La₂O₉SiSn₂ (space group C2/m); an optimally tuned hybrid with spin-orbit coupling; computed VBM–CBM gap 5.87 eV
CuC₂N₄H₃ (space group P2₁/c); HSE06; computed VBM–CBM gap 3.84 eV
BiO2 (space group C2/c), no spin; HSE06; computed VBM–CBM gap 2.25 eV; vs experiment: BiO2 (C2/c): optical gap = 2.0 eV (at an unstated temperature)
O₆TaV₂ (space group P1); HSE06; computed VBM–CBM gap 2.12 eV
Ga₁₅PtSe₄₀ (space group P1); HSE06; computed VBM–CBM gap 1.21 eV
Ga₂GeMgN₄ (space group Pmn2₁); HSE06; computed VBM–CBM gap 3.63 eV
O₃₂SnSr₇Ti₁₂ (space group Cm); HSE06; computed VBM–CBM gap 2.80 eV
orthorhombic InS; HSE06; computed VBM–CBM gap 1.81 eV; vs experiment: band gap = 1.9 eV (orthorhombic)
O₁₆PdZr₇ (space group P1); HSE06; computed VBM–CBM gap 3.20 eV
AsNbO₂₄P₆Sn₂ (space group R3); r²SCANh; computed VBM–CBM gap 4.48 eV
K2SnS2 (space group P21/c); HSE06; computed VBM–CBM gap 2.86 eV
LaO₆SbZr (space group P312); HSE06; computed VBM–CBM gap 5.10 eV
HfO₄₈Pb₁₅Zr₁₆ (space group Cm); HSE06; computed VBM–CBM gap 0.00 eV
thiogallate-type Al₂CdS₄; HSE06; computed VBM–CBM gap 3.94 eV; vs experiment: band gap = 4.2 eV (tetragonal, approximate)
GeScTe₃ (space group R3̄); r²SCANh; computed VBM–CBM gap 1.25 eV
BaO₃Zn₂ (space group Cmc2₁); HSE06; computed VBM–CBM gap 3.53 eV
CaO₂Zn (space group Pnma); HSE06; computed VBM–CBM gap 3.72 eV
O₇PbTi₃ (space group P2₁/m); HSE06; computed VBM–CBM gap 3.31 eV
Cu₂GeHgS₃Se (space group Cm); r²SCANh; computed VBM–CBM gap 0.85 eV
CuPrSe₃Sr (space group Pnma); HSE06 (remark: 4f levels left out); computed VBM–CBM gap 1.79 eV
SnTeS (space group P21/c); DD-r²SCANH with spin-orbit coupling; computed VBM–CBM gap 1.76 eV
Li₃Rh₂Zn₄ (space group P3̄m1); BEEF-vdW; computed VBM–CBM gap 0.00 eV
InPF6 (space group R-3m); HSE06; computed VBM–CBM gap 5.69 eV
GaLaSe₂ (space group Cmcm); HSE06; computed VBM–CBM gap 0.00 eV
LaBN2 (space group P-1); HSE06; computed VBM–CBM gap 3.26 eV
Ga₃Y (space group P6₃/mmc); r²SCAN+rVV10; computed VBM–CBM gap 0.00 eV
Sb₃Sn₃Ti₁₀ (space group P6̄2m); r2SCAN; computed VBM–CBM gap 0.00 eV
BiO₄Sc (space group P2/c); HSE06; computed VBM–CBM gap 2.58 eV
Nb₃₆O₉₆SnSr₅ (space group C2); r2SCAN; computed VBM–CBM gap 2.07 eV
olivine-type Mg₂Se₄Si; r2SCAN; computed VBM–CBM gap 2.62 eV
In₁₇MnMo₃O₃₆ (space group P1); r2SCAN; computed VBM–CBM gap 1.49 eV
Ba2CdAs2 (space group Ibam); HSE06; computed VBM–CBM gap 1.25 eV